Computed values

Crystal, Symmetry, Case, measured, Theory, Remark, Result
rhombohedral Al4C3, "R-3m, no. 166", "ε_[0001] = -1%, uniaxial", -, PBE, -, total energy per atom referenced to zero strain 1.374 meV atom⁻¹; tension-positive uniaxial stress -3.551 GPa
Sn3N4, "I-43d, no. 220", -, -, MACE-MPA-0 (machine-learned potential), without LO-TO splitting, highest-frequency Γ mode without LO–TO splitting 655 1/cm
CdCl2, "R-3m, no. 166", -, volume 24.94 Å³/atom (diffraction), r2SCAN+D3(BJ), -, cell volume per atom 25 A^3/atom
CoWSi2, "P4/mmm, no. 123", -, -, PBE, -, cell volume per atom 13 A^3/atom
NaAsSe2, R-3m, -, -, PBE+D3(BJ), -, bulk modulus B0 47 GPa
Zn2SeTe, "P-4m2, no. 115", "ε_[110] = -1%, uniaxial", "unstrained ZnSe0.5Te0.5 (alloy, F-43m): band gap 2.3 eV", PBE, -, calculated bandgap 0.8 eV
TaMnCoAl, "F-43m, no. 216", -, -, rSCAN, -, calculated bandgap 0.4 eV
YScO3, "P3m1, no. 156", -, -, WC, -, electron effective mass m* 0.96 m_e
ZrSiO4, "Cmmm, no. 65", -, ZrSiO4 (phase not stated): density 4.68 g/cm³, PBEsol, -, density 4.927 g/cm^3; mean NN distance 1.853 Å; unit cell dimension a 6.372 Å; lattice parameter b 6.552 Å; c-axis lattice parameter 2.959 Å; Zr-site bond length averaged over the 6 nearest neighbours 2.071 Å
Cu3TeS3Cl, "R3m, no. 160", -, -, WC, -, electron effective mass m* 0.58 m_e
L10 FeNi, -, -, "FeNi (alloy, Fm-3m): ordered moment 2.6 μB (for Fe, neutron diffuse scattering)", PBEsol, -, electronic DOS in a window of about ±0.2 eV centered on the Fermi energy 0.637 states/eV per atom; Fermi-surface average of vF 4.525 10⁵ m/s; spin polarisation near the Fermi level -30.54 %; maximum spin magnetic moment on a single atom 2.518 μB
Mg2Cd3SeTe4, "Cm, no. 8", "ε_[010] = +3%, uniaxial", -, PBE0@PBE, -, calculated bandgap 2.5 eV
Ni3Fe, "I4/mmm, no. 139", -, "Ni3Fe (phase not stated): ordered moment 2.97 μB (for Fe, ordered alloy, order about 0.9 assumed, neutron diffraction)", PBE, -, electronic DOS in a window of about ±0.2 eV centered on the Fermi energy 1.016 states/eV per atom; Fermi-surface average of vF 2.367 10⁵ m/s; spin polarisation near the Fermi level -68.51 %; maximum spin magnetic moment on a single atom 2.826 μB
ZrTiMo2Si8, "Pm, no. 6", -, -, PET-OMAD-S (machine-learned potential), -, frequency of the lowest Γ-point optical mode (negative values denote imaginary frequencies) 108.1 1/cm
GeAsSe, -, atomically thin sheet, -, r²SCAN, -, electron affinity 3.7 eV
fluorite-type Al2Cu, Fm-3m, started as I4/mmm, Al2Cu (I4/mcm): volume 14.96 Å³/atom (diffraction), PBEsol, -, cell volume per atom 16 A^3/atom
AuZnP3, "C2/m, no. 12", "ε_[100] = -3%, uniaxial", -, SevenNet-0 (machine-learned potential), -, total energy per atom referenced to zero strain 3.520 meV atom⁻¹; tension-positive uniaxial stress -1.919 GPa
Ca4IBr7, Cm, -, -, PBEsol, -, cell volume per atom 33 A^3/atom
α-quartz-type GaAsO4, -, (11-20) plane strained biaxially by +3%, "unstrained GaAsO4 (P3121): volume 13.63 Å³/atom (293 K, diffraction)", MACE-MPA-0 (machine-learned potential), -, cell volume per atom 16 A^3/atom
NdVO3, "Pm-3m, no. 221", P = 1.5 GPa, -, r2SCAN+rVV10, -, calculated bandgap 0.0 eV
Pb2Zn2S3Se, "P3m1, no. 156", -, -, LDA, -, directionally averaged hole effective mass (harmonic mean) 0.720 m_e
Te6O11Br2, "Cmcm, no. 63", -, "a = 11.816, b = 6.88, c = 15.823 Å (diffraction, on the paper's own axes)", r²SCAN, -, unit cell dimension a 11.99 Å; lattice parameter b 6.954 Å; c-axis lattice parameter 15.69 Å; density 5.594 g/cm^3; mean NN distance 2.036 Å; shortest O nearest-neighbour distance 1.901 Å
CdB2ZrO6, "R-3, no. 148", (0001) plane strained biaxially by -1%, -, MACE-MPA-0 (machine-learned potential), -, total energy per atom referenced to zero strain 1.834 meV atom⁻¹; mean biaxial stress (tension positive) -2.577 GPa
Ba2CaNb3O9, "Cmmm, no. 65", "+2% uniaxial deformation along [100], cell otherwise fixed", -, PBEsol, -, mean NN distance 2.189 Å; shortest Ba nearest-neighbour distance 2.852 Å; longest Ba bond length in the first coordination shell 2.928 Å